Task: estimate the MS2 result for trigonal ordered MoS0.5Se1.5 (#164) (P-3m1-type order, 5% pairs of dissimilar atoms) (remark: doubtful: it includes the strain energy of another functional's geometry).
Answer: ΔE_f -0.73 eV per atom

Task: estimate the PBE result for hexagonal ordered Si0.5Ge0.5 (#194) (remark: doubtful: it includes the strain energy of another functional's geometry).
Answer: energy difference ΔE with respect to the Pm phase 324.5 meV atom⁻¹

Q: What does PBEsol give for monoclinic ordered Hf0.5Ti0.5O2 (#4) (+1% uniaxial deformation along [100], cell otherwise fixed) (remark: doubtful)?
A: The electron effective mass is 4.18 m_e.

Task: estimate the LDA result for trigonal Cl2KTl (#164) (remark: without LO-TO splitting).
Answer: highest Γ-point phonon frequency 169 cm^-1

Q: What does PBEsol give for orthorhombic LiFePO4 (LFP) (#62) (uniaxial [100] strain of +1.5%) (remark: not the ground state)?
A: The average volume per atom is 10.3 Å3/atom.
In experiments on unstrained LiFePO4 (Pnma), the volume is 10.41 Å³/atom (diffraction).

Q: What does PBE0@PBE give for monoclinic SSeSn (#12) (uniaxial [010] strain of -0.5%)?
A: The calculated smallest valence-to-conduction band gap at the same k-point is 2.384 eV.

Q: What does rigid-ion Morse (force field) give for orthorhombic Ba3O9SnTi2 (#65) (biaxially strained by -2% in the (001) plane)?
A: The strain energy per atom is 8.687 meV atom⁻¹ and the mean in-plane stress (negative in compression) is -5.458 GPa.

Q: What does PBE give for orthorhombic Al3Ni5 (#65) (biaxially strained by -1% in the (001) plane)?
A: The calculated energy band gap is 0.00 eV.

Task: estimate the LDA result for a two-dimensional crystal of AlSe (aluminum monoselenide).
Answer: reciprocal of the direction-averaged inverse hole effective mass 0.728 m_e

Task: estimate the r²SCAN result for SnGe2SiO8 (C2).
Answer: calculated energy band gap 3.60 eV

Task: estimate the LDA result for trigonal Cd3SSeTe (#156).
Answer: average volume per atom 27.6 Å3/atom

Q: What does PBE give for a two-dimensional crystal of S4SnTi (+3% uniaxial strain along the shortest lattice vector, other dimensions fixed)?
A: The average distance from each atom to its closest neighbor is 2.497 Å, the thickness t measured between outermost atomic centres is 2.861 Å, the shortest Ti nearest-neighbour distance is 2.476 Å and the distance from titanium to the furthest atom in its first coordination sphere is 2.492 Å.

Q: What does PBEsol give for Ag (elemental silver) (uniaxial [110] strain of -3%) (remark: doubtful)?
A: The strain energy per atom is 5.421 meV atom⁻¹.

Task: estimate the vdW-DF result for trigonal Cu3In (#164).
Answer: ΔE_f 0.25 eV per atom

Task: estimate the PBE result for NiSi3P4 (I-42m) (at 6 GPa).
Answer: average volume per atom 16.8 Å3/atom
Experiment gives NiSi3P4 (I-42m) at ambient pressure a volume of 17.22 Å³/atom (diffraction).

Task: estimate the rev-vdW-DF2 result for hexagonal FeCl3 (iron(III) chloride) (#193).
Answer: magnetic moment per atom 0.25 μB per atom

Task: estimate the PBEsol result for magnetite (ferroferric oxide) (#227) (biaxially strained by -0.8% in the (001) plane).
Answer: ρ 5.463 g/cc, average distance from each atom to its closest neighbor 1.901 Å, shortest O nearest-neighbour distance 1.853 Å, distance from oxygen to the furthest atom in its first coordination sphere 2.041 Å and ε_⊥ (normal to the (001) plane) 0.963 %
In experiments on unstrained Fe3O4 (Fd-3m), the density is 5.1 g/cm³ (298 K).

Task: estimate the r²SCAN result for tetragonal Ba2O6SnTi (#123) (uniaxial [110] strain of +1.5%).
Answer: average volume per atom 13.6 Å3/atom

Q: What does PET-OMAD-S (machine-learned potential) give for orthorhombic ordered Hf0.5Ti0.5Si (#65)?
A: The average volume per atom is 15.7 Å3/atom.

Q: What does HSE06@PBE give for Ge3Si3N8 (P-6) (+2% biaxial strain in the (0001) plane)?
A: The calculated smallest valence-to-conduction band gap at the same k-point is 3.955 eV.

Q: What does PBEsol give for monoclinic AsGa2In2N3 (#8)?
A: The total DOS at the Fermi energy is 0.120 states/eV per atom.

Q: What does PBE give for a two-dimensional crystal of ordered Sn0.5Ge0.5Se (remark: doubtful: the k-points may have missed a band edge, or a crossing of bands)?
A: The electron effective mass is 1.12 m_e.

Task: estimate the PBEsol result for Ca3Zr3Sn2C2 (P-4m2) (-0.5% biaxial strain in the (100) plane).
Answer: length of lattice vector c 9.323 Å, ρ 5.338 g/cc, average distance from each atom to its closest neighbor 2.492 Å, shortest C nearest-neighbour distance 2.205 Å, distance from carbon to the furthest atom in its first coordination sphere 2.456 Å and ε_⊥ (normal to the (100) plane) 0.204 %

Task: estimate the LDA result for orthorhombic Al9Nb2TaTi4 (#47) (biaxially strained by +3% in the (010) plane).
Answer: distance from titanium to the furthest atom in its first coordination sphere 2.879 Å and ε_⊥ (normal to the (010) plane) -1.548 %

Task: estimate the PBEsol result for rhombohedral Li2MoO6Ti (#146) (constrained to the Li2ZrMoO6 lattice).
Answer: calculated smallest valence-to-conduction band gap at the same k-point 3.136 eV

Q: What does r²SCAN give for vacancy-ordered double perovskite rubidium hexachlorotitanate?
A: The calculated smallest valence-to-conduction band gap at the same k-point is 2.503 eV.

Q: What does PBE give for trigonal O8Re2Zr (#164)?
A: The average DOS within approximately ±0.4 eV of the Fermi level is 0.413 states/eV per atom.

Task: estimate the PBE result for trigonal C4Si3Ti (#156) (uniaxial [11-20] strain of -4.5%).
Answer: calculated smallest valence-to-conduction band gap at the same k-point 1.007 eV

Task: estimate the Stillinger-Weber (force field) result for rhombohedral ordered ZnTe0.25Se0.75 (#160).
Answer: average volume per atom 24.3 Å3/atom

Task: estimate the EAM (force field) result for Mo6AgPt (Pm-3).
Answer: compression modulus 237 GPa

Task: estimate the PBEsol result for a two-dimensional crystal of PdSe5Ta2.
Answer: calculated energy band gap 0.00 eV

Task: estimate the PET-MAD-S 1.6 (machine-learned potential) result for tetragonal Ni2OS (#123).
Answer: C44 39.71 GPa, Poisson's ratio from the Hill-averaged bulk and shear moduli 0.355, isotropic aggregate V_P 6.124 km s⁻¹, transverse sound velocity v_t of the polycrystalline aggregate 2.901 km s⁻¹ and Debye characteristic temperature from elastic data 439.0 K